Compound  Symmetry  System  Theory  Result  measured
8H-SiC  P63mc  -  GW (G₀W₀@r2SCAN)  calculated band gap 3.5 eV  band gap = 2.8 eV (8-layer polytype, optical)
tetragonal Cu2 La2 O4 Se2 Y1  I4/mmm  -  r2SCAN  E_f -2.5 eV/atom  -
monoclinic IrPtP₄ (iridium platinum phosphide)  P2₁/c  -  HSE06  calculated smallest valence-to-conduction band separation at the same k-point 1.31 eV; calculated band gap in the presence of spin-orbit coupling 0.96 eV  -
hexagonal NaTaSe₂ (sodium tantalum selenide)  P6₃/mmc  -  r2SCAN  mean atomic volume 20 Å³/atom  -
tetragonal PbTe₃ (lead telluride)  P4/mmm  -  r2SCAN+rVV10  B_0 49 GPa  -
VWTc2  Fm-3m  spin-orbit: if heavy  Eliashberg theory (on r2SCAN's linear response, with PBEsol's spin-orbit correction)  ξ_0 (clean limit, r2SCAN + any SOC correction) 41 nm; relative spread of the superconducting gap over the Fermi surface (r2SCAN, with any SOC correction) 43 %; r2SCAN λ⟨ω²⟩ with spin-orbit correction where applied 414 meV²  -
hexagonal AgAlO₂ (silver aluminum oxide)  P6₃/mmc  -  r2SCAN  B_0 175 GPa  -
rhombohedral Lu₃YC₃ (lutetium yttrium carbide)  R3c  temperature: 300  r2SCAN  phonon thermal conductivity along the c axis at 300 K from r2SCAN Boltzmann transport calculations 5.05 W m-1 K-1  -
CaSn(OH)2S2  P-3m1  -  r2SCAN+rVV10  crystallographic density D_x 3.38 g/cc; E_hull (compound itself excluded from the hull) 43 meV per atom; E_coh per atom 4.23 eV/atom  -
cubic Sc₆In₂O (scandium indium oxide)  Fm3̄m  (110) face  r2SCAN  surface formation energy 1.3 J m-2  -
delafossite AgScO₂  -  carriers: electrons  PBEsol, with HSE06's band energies  acoustic phonon contribution to electron resistivity (to the nearest 5%) 15 %; DOS effective mass m*_d of electrons with HSE06 band energies 0.77 m0  -
In4GaN5  Cmc21  -  r2SCAN  mean atomic volume 15 Å³/atom  -
monoclinic Al1 Ca1 Li1 Mg1 S4  Pc  -  PBEsol  crystallographic density D_x 2.46 g/cc; E_hull (compound itself excluded from the hull) 82 meV per atom  -
trigonal Li-Pt-Ga compound Li₂Pt₃Ga  P3̄m1  -  r2SCAN  B_0 154 GPa  -
α-PbO2-type GeO₂  -  element: Ge  harmonic phonons in HSE06 (as a correction to r2SCAN's)  lowest ω_opt(Γ) from HSE06 (< 0 if imaginary) 200 cm-1; highest Γ-point phonon frequency without LO-TO splitting (HSE06) 834 cm-1; lowest phonon frequency at cell-doubling wavevectors (HSE06, negative if imaginary) 133 cm-1; largest imaginary phonon frequency (HSE06, given as negative, 0 if none) 0 cm-1; maximum phonon frequency (HSE06) 836 cm-1; average phonon frequency (HSE06) 461 cm-1  GeO2 (rutile-type, P42/mnm): highest zone-centre phonon = 873 cm⁻¹ (300 K, micro-Raman spectroscopy)
TmGeO  R-3m  (01-15) surface  r2SCAN  surface formation energy 1.0 J m-2  -
cubic Hf3N4  I-43d  -  HSE06  calculated smallest valence-to-conduction band separation at the same k-point 1.95 eV  band gap = 1.8 eV (cubic (c-Hf3N4))
orthorhombic Gd₂ZrO₅ (gadolinium zirconium oxide)  Cmcm  -  HSE06, on the structure from r2SCAN  electronic contribution to the relative permittivity at the HSE06 level 3.54  -
monoclinic MgWO₄ (magnesium tungsten oxide)  C2/m  temperature: 300  Boltzmann equation in the hybrid HSE06  orientationally averaged κ_ph at T = 300 K from the BTE with HSE06 force constants 1.79 W m-1 K-1; HSE06 Boltzmann-transport lattice thermal conductivity κ_l along the poorest-conducting direction at 300 K 1.62 W m-1 K-1; max-to-min anisotropy ratio of the phonon thermal conductivity at 300 K from HSE06 BTE calculations 1.25; mean relative phonon linewidth at 300 K (HSE06) 4.6 %; relative weight of the Wigner coherence term in κ_lat at 300 K (BTE with the HSE06 hybrid functional) 23.43 %  -
ilmenite-type KSbO₃  -  -  HSE06  total magnetic moment per atom 0.0 μB/atom  -
rhombohedral TlBiS₂ (thallium bismuth sulfide)  R3̄m  -  HSE06  calculated smallest valence-to-conduction band separation at the same k-point 0.93 eV  band gap = 0.4 eV
monoclinic Mg1 P4 Si2 Zn1  C2  -  r2SCAN+rVV10  rigidity modulus 47 GPa; elastic modulus 119 GPa  -
cubic As1 Ge1  Fm3̄m  -  r2SCAN  E_f 0.2 eV/atom  -
orthorhombic ordered SbTe₀.₅S₂.₅  Cmcm  -  HSE06+D3  total magnetic moment per atom 0.0 μB/atom  -